First-principles data

Zn2AsBr (space group P3m1), +3% biaxial strain in the (11-20) plane, other dimensions held | DFT-LDA | energy relative to the unstrained structure: 8.946 meV atom⁻¹ | mean biaxial stress (tension positive): 2.046 GPa
GaSb | r2SCAN meta-GGA | average volume per atom: 28.7 A^3/atom
InGa₄YN₆ (space group P3m1, no. 156) | r2SCAN meta-GGA (remark: doubtful: it includes the strain energy of another functional's geometry) | formation energy per atom: -0.59 eV per atom
L10 PtZn | GGA-PBEsol | incompressibility: 204 GPa
In₂ScGa₂AlN₆ (space group Cm, no. 8) | GGA-PBEsol | directionally averaged hole effective mass (harmonic mean): 1.170 m₀
BaFe₂OS₂ (space group Pmmn, no. 59) | GGA-PBEsol | average volume per atom: 19.7 A^3/atom
ordered In₀.₅Ga₀.₅P (space group Pmn2₁, no. 31) | DFT-LDA | electron effective mass: 0.07 m₀; vs measured: In0.5Ga0.5P (alloy, F-43m): electron mass = 0.092 m_e (film, optically detected cyclotron resonance)
SiO₂ (space group C2/c, no. 15), -1.6% (010) biaxial strain | GGA-PBE | lattice parameter a: 8.809 Å | lattice parameter b: 4.972 Å | lattice parameter c: 8.834 Å | volumetric mass density: 2.226 g/cc | mean nearest-neighbour (NN) spacing: 1.629 Å | distance from oxygen to the closest atom in its first coordination shell: 1.622 Å; vs measured: unstrained SiO2 (hexagonal quartz-like): density = 2.65 g/cm³
Zr₂CSi (space group Pmm2, no. 25) | GGA-PBE | formation energy per atom: -0.34 eV per atom
ordered Sn₀.₅Ge₀.₅ (space group Pmma, no. 51) | PET-OMAD-S (machine-learned potential) | lowest optical phonon frequency at Γ (imaginary shown as negative): 46.92 1/cm
ordered Mg₀.₇₅Zn₀.₂₅O (space group C2/m, no. 12) | GGA-PBEsol | calculated E_g (direct): 3.630 eV
Ir₂PtPdSi₄ (space group Pm, no. 6), -3.6% (001) biaxial strain | GGA-PBEsol | lattice parameter a: 5.227 Å | lattice parameter b: 3.397 Å | lattice parameter c: 6.235 Å | volumetric mass density: 11.97 g/cc | mean nearest-neighbour (NN) spacing: 2.385 Å | distance from platinum to the closest atom in its first coordination shell: 2.380 Å